Calculated properties

Within r²SCAN, Heusler MgNi2In is found to have a formation energy from the elements of -0.18 eV per atom.
Within HSE, AgIn2Ga (space group Cm) (on the lattice of AgIn2Sn) is found to have a calculated E_gap of 0.00 eV.
BaPd2Zn (space group R-3m) was studied in SevenNet-l3i5 (machine-learned potential), where its VRH shear modulus G equals 17.65 GPa, its Hill Young's modulus E_H equals 46.97 GPa, its C11 equals 83.33 GPa, its C12 equals 30.47 GPa, its C13 equals 27.51 GPa and its C33 equals 78.72 GPa.
tetragonal MgZn2S3 (space group I-4m2, tetragonal) (shear strain of +0.75% between the [001] and [110] directions) was studied in r2SCAN0, where its calculated E_g^dir equals 4.641 eV.
rhombohedral Al7As2Sb5 (space group R3m, rhombohedral) was studied in MS-B86bl (remark: doubtful: it includes the strain energy of another functional's geometry), where its formation energy from the elements equals -0.25 eV per atom.
Experiment gives SrY2O4 (Pnma) a band gap of 6.1 eV (vacuum-ultraviolet reflectance). Within HSE, orthorhombic strontium yttrium oxide (space group Cmcm, orthorhombic) is found to have a calculated E_gap of 4.70 eV.
Within WC, orthorhombic ordered MgS0.2Se0.8 (space group Immm, orthorhombic) is found to have a directional harmonic mean hole mass ⟨1/m_h*⟩⁻¹ of 0.574 m₀.
tetragonal Sc4ZrTiIn6 (space group I4/mmm, tetragonal) was studied in r²SCAN, where its lowest zone-center optical phonon frequency (negative if imaginary) equals 70.18 cm-1.
Within SevenNet-l3i5 (machine-learned potential), monoclinic Y3LuCo4 (space group Cm, monoclinic) is found to have a compression modulus of 64 GPa.
orthorhombic TaNbSb2O10 (space group Amm2, orthorhombic) was studied in GGA-PBEsol (remark: doubtful), where its directional harmonic mean hole mass ⟨1/m_h*⟩⁻¹ equals 6.383 m₀.
Within r²SCAN, rhombohedral Ta2Co3Cu (space group R-3m, rhombohedral) (remark: doubtful: the cells may be in different spin or electronic states, so their differences needn't come from the stated change) is found to have a cell volume per atom of 12.6 Å³ per atom.
Within HSEsol, monoclinic NaHTe (space group C2, monoclinic) is found to have a calculated E_gap of 3.16 eV.
Within GGA-PBEsol, MoNb2Ru3 (space group P4/mmm) is found to have a compression modulus of 264 GPa.
Within r²SCAN, rhombohedral Hf3Al4B2 (space group R32, rhombohedral) is found to have a cell volume per atom of 15.2 Å³ per atom.
ScGe2SbTe5 (space group Cm) was studied in MS2 (remark: doubtful: it includes the strain energy of another functional's geometry), where its formation energy from the elements equals -0.38 eV per atom.
Within HSE, tetragonal LaPtGe2Sn (space group I4mm, tetragonal) is found to have a lowest zone-center optical phonon frequency (negative if imaginary) of 61.19 cm-1.
Within r2SCAN0, triclinic BaCu2GeS3Se (space group P1, triclinic) ((100) biaxial strain, ε = +1%) is found to have a calculated E_gap of 2.87 eV.
rhombohedral CaMg3Ge8 (space group R-3m, rhombohedral) was studied in AM05, where its cell volume per atom equals 21.6 Å³ per atom.
L11 PtCu was studied in DFT-LDA, where its cell volume per atom equals 13.0 Å³ per atom.
orthorhombic V4WRu (space group Cmmm, orthorhombic) ((001) biaxial strain, ε = -1%) was studied in r²SCAN, where its cell volume per atom equals 13.4 Å³ per atom.
Within PET-OMAD-S (machine-learned potential), RbLiWO4 (space group I-4) (-2.4% uniaxial strain along [001]) is found to have a cell volume per atom of 18.3 Å³ per atom.
Within GGA-PBEsol, Mg2AsP3 (space group C2) (remark: doubtful) is found to have a static dielectric constant ε_0 of 13.6.
orthorhombic Na2PbBr4 (space group Cmmm, orthorhombic) was studied in PET-OMAD-S (machine-learned potential), where its formation energy from the elements equals -1.38 eV per atom.
Within r²SCAN, Zn2Ge2P2SbAs (space group P1) (+1.6% biaxial strain in the (001) plane) is found to have a lowest zone-center optical phonon frequency (negative if imaginary) of 77.38 cm-1.
Within GGA-PBEsol, Ir2CoNi (space group C2/m) (+1.5% uniaxial strain along [100]) is found to have a lowest zone-center optical phonon frequency (negative if imaginary) of 102.2 cm-1.
Ca4CoCuAg2N2 (space group I4/mmm) was studied in HSE, where its cell volume per atom equals 19.0 Å³ per atom.
Within GGA-PBEsol, TaMo3 (space group P4/mmm) is found to have a C13 of 164.3 GPa, a C33 of 459.4 GPa, a C44 of 99.91 GPa, a Poisson's ratio (Voigt–Reuss–Hill average) of 0.308, a v_L (polycrystal) of 5.845 km/s and a polycrystalline transverse sound velocity of 3.080 km/s.
Ta5V (space group P4/mmm) (+3% uniaxial strain along [110]) was studied in PET-OMat-S (machine-learned potential) (remark: without LO-TO splitting), where its highest phonon wavenumber at q = 0 (without LO–TO splitting) equals 194 cm-1.
Within HISS, hexagonal ZnGa3 (space group P-6m2, hexagonal) (lattice parameters set to ZnAl3 values) is found to have a lowest zone-center optical phonon frequency (negative if imaginary) of -37.96 cm-1.
Within M06-SX, monoclinic ordered Sn0.5Ge0.5Te (space group Pm, monoclinic) is found to have a calculated E_gap of 0.00 eV.
Within r2SCAN+D3(BJ), tetragonal MgCdZn2Te4 (space group I-42m, tetragonal) is found to have a calculated E_gap of 1.79 eV.
Within HSE, rhombohedral sodium gallate (space group R-3m, rhombohedral) is found to have a calculated E_gap of 2.62 eV.